DFT results

Task: estimate the GGA-PBEsol result for a neutral Al-site vacancy in Cu3In2AlO6 [P-3m1] (periodic cell with 48 atoms).
Answer: largest spin moment on one atom 0.223 μB

Q: What does HSE06@PBE give for the GeSi5(11-20) surface [P3m1] (slab thickness 3.9 Å, H-passivated)?
A: The calculated smallest direct gap is 2.844 eV.

Q: What does HSE give for a two-dimensional (2D) nanosheet of tungsten disulphide [P6_3/mmc] (1 layer thick)?
A: The calculated band gap is 2.4 eV.
Experimentally, WS2 (single layer 1H, P63/mmc) has a band gap of 2.4 eV (monolayer, film).

Q: What does GGA-PBE give for ordered LiFeP0.5As0.5 [Cmm2] (ε_biaxial = +1%, strain plane (110))?
A: The density of states within about 0.4 eV of the Fermi level is 0.539 states/eV per atom.

Q: What does EAM (force field) give for the fcc palladium(111) surface (film thickness 8.9 Å)?
A: The surface energy is 1.5 J/m².
As measured, Pd (fcc, Fm-3m) has a mean surface energy of 2.1 J/m².

Q: What does PBE+D3(BJ) give for an As atom occupying a S lattice site (site 1 of 2) in molybdenum sulfide selenide [P-3m1] (1-in-12 replacement)?
A: The substitution energy is 1.8 eV.

Task: estimate the rSCAN result for a (001)-oriented slab of rubidium bromide (~10 Å thick, outermost Rb replaced by Ag).
Answer: ionization energy 7.1 eV

Task: estimate the GGA-PBEsol result for the IrPtGeSi(100) surface [Pmn2_1] (film thickness 7.2 Å).
Answer: work function 4.9 eV

Q: What does GGA-PBEsol give for the (110) surface of La3PTe2 [I4/mmm] (6.3 Å film)?
A: The work function is 3.1 eV.

Q: What does DFT-LDA give for the iron(001) surface [Fm-3m] (film thickness 18.7 Å) (remark: doubtful)?
A: The work function is 4.7 eV.
In the lab, Fe (Im-3m) shows a work function of 4.67 eV ((001) face).

Task: estimate the GGA-PBE result for L12 HfRh3.
Answer: lattice constant a 3.946 Å, density 13.17 g/cm³, mean distance to the nearest neighbour 2.790 Å and shortest distance between two atoms 2.790 Å
Experimentally, it has a = 3.911 Å (Cu3Au type).

Task: estimate the GGA-PBEsol result for AlBPN [I2_12_12_1].
Answer: calculated band gap 0.6 eV

Q: What does GGA-PBEsol give for TiIrO4 [P2_1/c]?
A: The shortest distance between two atoms is 1.936 Å.

Task: estimate the PBE0@PBE result for a (110) film of InAs (about 11 Å thick, with Sb for the outermost As).
Answer: calculated smallest direct gap 1.552 eV

Q: What does LDA (VWN) give for SnSSe [Cm]?
A: The calculated widest gap near the Fermi level is 0.599 eV and the calculated gap between filled and empty levels is 0.599 eV.
When SnSSe (alloy, P-3m1) is measured, the band gap is 1.59 eV (nanostructure, diffuse reflectance).

Q: What does GGA-PBEsol give for a S atom occupying a N lattice site (site 2 of 2) in B3C6PN2 [P1] (1-in-8 replacement)?
A: The substitution energy is 4.3 eV.

Q: What does rev-vdW-DF2 give for ordered GeS0.5Te0.25Se0.25 [Pc]?
A: The electron effective mass is 0.31 electron masses.

Task: estimate the GGA-PBE result for the KAgIn2Se2(11-20) surface [P-3m1] (film thickness 4.1 Å).
Answer: surface energy 0.2 J/m²

Task: estimate the PET-OMat-S (machine-learned potential) result for neutral antisite Zn on the Pb sublattice in RuPdZnPb [P4mm] (supercell size: 32 atoms, reference: pure elements).
Answer: formation energy -0.9 eV

Task: estimate the revPBE+D3(BJ) result for Cd5HgS3Te3 [Pm].
Answer: hole mass (harmonic mean over directions) 0.165 m_e

Task: estimate the HSEsol result for a (11-20)-oriented slab of lithium gallium telluride (roughly 11 angstroms thick, using the ordered phase's crystallographic axes).
Answer: electron affinity 4.4 eV

Q: What does rev-vdW-DF2 give for the tetragonal hafnia(100) surface (film thickness 14.4 Å) (remark: doubtful: it includes the strain energy of another functional's geometry)?
A: The surface energy is 1.4 J/m².

Task: estimate the DFT-LDA result for WNb [Cmmm].
Answer: volume 16 Å³ per atom

Task: estimate the SevenNet-l3i5 (machine-learned potential) result for the NaLiSe(110) surface [F-43m] (film thickness 4.6 Å) (remark: doubtful: the cells may differ in a second way, such as a distortion that only some of them made, so their differences needn't come from the stated change).
Answer: surface energy 0.3 J/m²